ZnHgI4 (P-4m2), -0.8% uniaxial strain along [100]
functional: PBE+D3(BJ)
remark: without LO-TO splitting
ω$_{max}$(Γ): 197 cm-1

RbAgBr$_{2}$ (P-3m1)
functional: PBE
remark: without LO-TO splitting
ω$_{max}$(Γ): 109 cm-1

CdZnSSe (Pmm2), uniaxial strain ∥ [001]: +1.6%
functional: PBE
remark: without LO-TO splitting
ω$_{max}$(Γ): 255 cm-1

Cd2InPO2 (I4/mmm)
functional: MACE-MPA-0 (machine-learned potential)
remark: without LO-TO splitting
ω$_{max}$(Γ): 418 cm-1

Sr$_{2}$HfTiO$_{6}$ (Amm2)
functional: MACE-MPA-0 (machine-learned potential)
remark: without LO-TO splitting
ω$_{max}$(Γ): 778 cm-1

Cd$_{3}$MgSe$_{4}$ (P-43m)
functional: PBEsol
remark: without LO-TO splitting
ω$_{max}$(Γ): 275 cm-1

WGeSi (I4mm), +0.75% biaxial strain in the (001) plane
functional: SevenNet-l3i5 (machine-learned potential)
remark: without LO-TO splitting
ω$_{max}$(Γ): 405 cm-1

CdCl$_{2}$ (Fm-3m)
functional: PBE+D3(BJ)
remark: without LO-TO splitting
ω$_{max}$(Γ): 199 cm-1

ZrNbTi2Si4 (Cmmm)
functional: PET-OMat-S (machine-learned potential)
remark: without LO-TO splitting
ω$_{max}$(Γ): 384 cm-1

PbTe, free-standing 2D crystal
functional: SevenNet-l3i5 (machine-learned potential)
remark: without LO-TO splitting
ω$_{max}$(Γ): 118 cm-1

C11b Cr$_{2}$Al, uniaxial strain ∥ [110]: +2%
functional: CHGNet 0.3.0 (machine-learned potential)
remark: without LO-TO splitting
ω$_{max}$(Γ): 321 cm-1

SrPbPI (Pmm2)
functional: PBE+D3
remark: without LO-TO splitting
ω$_{max}$(Γ): 271 cm-1

α-quartz GeO$_{2}$
functional: r²SCAN
remark: without LO-TO splitting
ω$_{max}$(Γ): 938 cm-1
experiment: highest zone-centre phonon = 960 cm⁻¹ (Raman)

In$_{2}$GaSb$_{3}$ (P3m1)
functional: PBE+D3(BJ)
remark: without LO-TO splitting
ω$_{max}$(Γ): 221 cm-1

hexagonal InGaO$_{3}$, under 3 GPa pressure
functional: PBEsol
remark: without LO-TO splitting
ω$_{max}$(Γ): 665 cm-1

CdHgSTe (R3m)
functional: Stillinger-Weber (force field)
remark: without LO-TO splitting
ω$_{max}$(Γ): 328 cm-1